Band gap, by material and method

BaCu2GeSe4 (P3221). Calculations give 1.72 eV with HSEsol. Experiment gives 1.91 eV (optical gap, at an unstated temperature) and 1.88 eV (powder).

beta-LiAl (Fd-3m). Calculations give 0.00 eV with GGA-PBE, 0.00 eV with DFT-LDA, 0.00 eV with GGA-PBEsol, 0.00 eV with PBEsol+D3(BJ) and 0.00 eV with r²SCAN. Experiment gives 0 eV (NaTl type, metallic, no gap).

ZrGeTe (P4/nmm). Calculations give 0.00 eV with MS-PBEl, 0.00 eV with GGA-PBEsol, 0.00 eV with GGA-PBE, 0.00 eV with DFT-LDA and 0.00 eV with HSE. Experiment gives 0 eV (tetragonal ZrSiS-type (PbFCl-type), metallic, no gap).

EuCuBi (P63/mmc). Calculations give 0.00 eV with GGA-PBEsol, 0.00 eV with HSE, 0.00 eV with r²SCAN, 0.00 eV with r2SCAN+rVV10 and 0.00 eV with PBEsol+SOC. Measurements give 0 eV (hexagonal ZrBeSi-type, metallic, no gap).